At the RS-DDH+SOC level, the cesium palladium selenide Cs$_{2}$PdSe$_{2}$ (space group Immm) (on the lattice of Cs2PdS2) shows a calculated band gap of 2.1 eV.
At the PBEsol+D3(BJ) level, Cs$_{2}$NaLiTeSe (space group I2$_{1}$2$_{1}$2$_{1}$) shows a calculated band gap of 2.3 eV.
At the r²SCAN+rVV10 level, Hf$_{2}$Nb$_{2}$CN$_{3}$ (space group P4mm) shows a calculated band gap of 0.0 eV.
At the HSE12 level, the zinc lead oxide Zn$_{2}$PbO$_{4}$ (space group Fd-3m) shows a calculated band gap of 1.6 eV.
At the rSCAN level, Mg$_{2}$STe (space group P3m1) (+0.75% biaxial strain in the (0001) plane) shows a calculated band gap of 2.1 eV.
According to r²SCAN, the Ti-Ir-Rh-Al compound TiIrRhAl (space group I-4m2) has a calculated band gap of 0.0 eV.
At the PBE0 level, Al2S2IBr (space group P1) shows a calculated band gap of 3.5 eV.
At the SCAN level, the lithium lutetium sulfide LiLuS$_{2}$ (space group P-3m1) shows a calculated band gap of 2.4 eV.
According to r²SCAN+rVV10, V$_{4}$SnN$_{2}$O (space group P-6m2) has a calculated band gap of 0.0 eV.
According to rVV10, BiInSb$_{2}$Te$_{6}$ (space group Cm) (remark: doubtful: the gap is so narrow that the bands may be crossed or inverted) has a calculated band gap of 0.1 eV.
At the HSEsol level, In$_{7}$N$_{3}$As$_{3}$Sb (space group Imm2) (-2.4% uniaxial strain along [001]) shows a calculated band gap of 0.0 eV.
According to HSE12s, TaPt$_{2}$S$_{3}$Se$_{3}$ (space group P3m1) (-0.8% uniaxial strain along [1-100]) has a calculated band gap of 0.0 eV.
According to SG4, HfZr3Ga4 (space group Cm) has a calculated band gap of 0.0 eV.
At the rVV10 level, Rh$_{3}$P$_{3}$I$_{5}$Cl (space group P31m) shows a calculated band gap of 0.0 eV.
According to r²SCAN, L12 FePd$_{3}$ (+3% biaxial strain in the (110) plane) has a calculated band gap of 0.0 eV. When unstrained FePd3 (Pm-3m) is measured, the band gap is 0 eV (a metal, no gap).
At the GGA-PBEsol level, the niobium aluminum carbide Nb$_{2}$AlC (space group R-3m) (+3% biaxial strain in the (0001) plane, other dimensions held) shows a calculated band gap of 0.0 eV. When unstrained Nb2AlC (MAX phase, P63/mmc) is measured, the band gap is 0 eV (a metal, no gap).
At the r²SCAN level, LaZnSn2Si (space group I4mm) (on the lattice of LaZnAl2Si) shows a calculated band gap of 0.0 eV.
According to rSCAN, the Sr-Y-Au-Ga compound SrYAu$_{2}$Ga$_{2}$ (space group P-3m1) has a calculated band gap of 0.0 eV.
According to HSE, In4P2AsSb (space group P3m1) (-3% biaxial strain in the (0001) plane) has a calculated band gap of 0.0 eV.
According to PBEsol+DMFT, MgCuO2 (space group Cmme, #67) (+3% axial strain along [010] at fixed cross-section) has a calculated band gap of 2.6 eV.
At the DSH level, GaAl3N4 (space group P3m1) (+1.5% uniaxial strain along [0001]) shows a calculated band gap of 5.2 eV. As measured, Al0.75Ga0.25N (alloy, wurtzite, P63mc) has a band gap of 5.25 eV (film, 300 K, deep-UV photoluminescence).
At the r²SCAN+D3(BJ)-ATM level, Cd$_{3}$Zn$_{2}$S$_{4}$Se (space group R3m) (-1% uniaxial strain along [11-20]) shows a calculated band gap of 1.2 eV.
At the LDA level, the calcium aluminum telluride CaAl$_{2}$Te$_{4}$ (space group P4/nbm) shows a calculated band gap of 1.2 eV.
According to r²SCAN, Sc3InN4 (space group C2/m) has a calculated band gap of 1.4 eV.
At the CAM-B3LYP level, the cesium lithium indium iodide Cs$_{2}$LiInI$_{4}$ (space group P2/m) shows a calculated band gap of 5.9 eV.
At the AM05 level, Sr$_{2}$CaGeO (space group P4/mmm) shows a calculated band gap of 0.0 eV.
According to LDA, MgZnGeSiP$_{4}$ (space group I-4) has a calculated band gap of 1.2 eV.
According to N12-SX, HfSe (space group I41md) has a calculated band gap of 0.2 eV.
At the HSE level, the Ag-Pt-Cu-Al compound Ag$_{2}$PtCuAl$_{2}$ (space group C2) (on the lattice of Ir2PtCuAl2) shows a calculated band gap of 0.0 eV.
At the HLE16 level, the gallium nitride GaN shows a calculated band gap of 2.8 eV. Measurements on it find a band gap of 3.3 eV (0 K, direct).
At the PBE0 level, Al2SiTe (space group I-42d) (+2.25% shear strain between [001] and [100]) shows a calculated band gap of 2.2 eV.
At the M06 level, Au3VS2Te2 (space group Cmm2) shows a calculated band gap of 1.7 eV.